DFT results

Within r2SCAN, AlBeOs2 [Fm-3m] is found to have an average volume per atom of 12.3 Å³/atom.
Within r2SCANh, lenaite (silver iron disulfide) is found to have an energy gap at the r²SCANh level of 1.66 eV and a difference between the direct and fundamental band gaps (r2SCANh) of 0.28 eV. Measurements on AgFeS2 (I-42d) find a band gap of 0.88 eV (nanostructure, optical measurements on nanowire ensembles).
Within r2SCAN, TlPdBa2 [Amm2] is found to have a formation energy from the elements of -0.48 eV/atom.
SnCdNi3S2 [R-3m] was studied in PBEsol, where its resistivity ρ at 300 K equals 37.2 micro-ohm cm.
BaB2C4 [Amm2] was studied in r2SCAN, where its computed bandgap energy equals 0.00 eV.
Rb2V3O6F5 [Amm2] was studied in r2SCAN, where its ρ equals 3.69 g/cm^3 and its cohesive energy equals 5.08 eV/atom.
Within r2SCAN, LiHg3S3I [R3m] is found to have a formation energy from the elements of -0.47 eV/atom.
Within r2SCAN, Al2Be2Y [P4/nmm] is found to have an average volume per atom of 15.9 Å³/atom.
Within r2SCAN+rVV10, RbSrAs [P63/mmc] is found to have a ρ of 4.43 g/cm^3, a formation energy ΔEcp relative to the most competing phases of 63 meV per atom and a cohesive energy of 2.88 eV/atom.
Tl2LaSrAs3 [P21/m] was studied in HSE06 with spin-orbit coupling, where its Eg (HSE06+SOC) equals 0.13 eV, its E_inv (HSE06, negative for inverted bands) equals -0.39 eV and its HSE06 topologically non-trivial gap equals 0.13 eV.
Within HSE06, HfCdBi2O6 [Pc] is found to have an average volume per atom of 14.6 Å³/atom.
Within r2SCAN, NaLi2PtH3 [P4/mmm] is found to have a ρ of 5.09 g/cm^3, a formation energy ΔEcp relative to the most competing phases of 18 meV per atom, a cohesive energy of 2.88 eV/atom and a density of states at the Fermi energy of 0.06 per eV per atom.